Formula  Symmetry  Case  Functional  Remark  Result  experiment
SnClI  Pnma, orthorhombic  -  GLLB-SC  doubtful  hole mass (harmonic mean over directions) 1.294 m_e  -
XeCl4  I4/m, tetragonal  4 GPa  rVV10  -  hole mass (harmonic mean over directions) 1.133 m_e; elastic constant C11 59.20 GPa; elastic constant C12 17.79 GPa; elastic constant C13 8.41 GPa; elastic constant C33 58.57 GPa  -
wurtzite zinc monosulfide  P63mc, hexagonal  -  r2SCAN  -  hole mass (harmonic mean over directions) 0.497 m_e  hole mass = 0.49 m_e (in the basal plane, top)
Ga5AlP4As2  Cm, monoclinic  -  LDA  -  hole mass (harmonic mean over directions) 0.202 m_e  -